Computed values

formula	symmetry	case	measured	method	mean atomic volume [A^3/atom]
CdZn2Sb2	P-3m1	-	-	DFT (PBEsol)	22.9
Cd3Zn2S3Se2	R3m, no. 160	-1.5% uniaxial strain along [1-100]	-	Stillinger-Weber (force field)	23.8
rutile GeO2	P42/mnm	+1.6% uniaxial strain along [100]	unstrained GeO2 (P42/mnm): volume = 9.20 Å³/atom (diffraction)	DFT (LDA)	9.1
NaLiSn4As4	P2/m, no. 10	-0.8% biaxial strain in the (001) plane	-	DFT (PBE)	25.4
Ga3AlN4	P3m1, no. 156	-2.25% uniaxial strain along [0001]	-	DFT (PBE)	11.3
Nb4VC2N3	P-6m2	-	-	DFT (r2SCAN)	10.9
KScSn2O6	Amm2	-	-	MACE-MPA-0 (machine-learned potential)	13.9
AuCuMg2Si2	F222, no. 22	-	-	DFT (PBEsol)	16.2
MgCuP	Pnma, no. 62	-	-	DFT (LDA)	14.1
rock-salt HfC	Fm-3m, no. 225	-	-	DFT (r2SCAN)	12.5
TaNbP2	Pmm2, no. 25	-1.5% biaxial strain in the (010) plane	-	DFT (r2SCAN)	15.6
β-Zn2V2O7	C2/m	-	volume = 12.71 Å³/atom (diffraction)	DFT (PBE)	13.1
TiTaRu2	P4/mmm	-	-	PET-MAD-S 1.6 (machine-learned potential)	15.3
SrAl2ZrO6	I-42m	-	-	rigid-ion Morse (force field)	10.3
Cd3Al2O6	R3m, no. 160	-	-	MACE-MPA-0 (machine-learned potential)	12.9
Sc2O3	R-3c, no. 167	-	Sc2O3 (Ia-3): volume = 11.89 Å³/atom (296 K, diffraction)	PET-OMat-S (machine-learned potential)	12.0
HScO2	Pa-3, no. 205	-	-	DFT (PBEsol)	8.7
Pb2HfSnO6	Fm-3m	-	-	DFT (PBEsol)	13.7
In3GaAs4	Pmm2, no. 25	-	-	RPBE	28.9
RuCo3Si8	Cmmm, no. 65	at 10 GPa	-	DFT (PBEsol)	12.5
CdZrO3	R3c, no. 161	-	-	AM05	13.0
HfTiC2	P4/mmm, no. 123	-	-	r²SCAN+rVV10	11.4
Zr4TaC5	I4/mmm, no. 139	+0.8% uniaxial strain along [100]	-	SevenNet-0 (machine-learned potential)	12.7
PdPt3SiGe3	Pm	-1.6% biaxial strain in the (010) plane	-	DFT (PBEsol)	15.6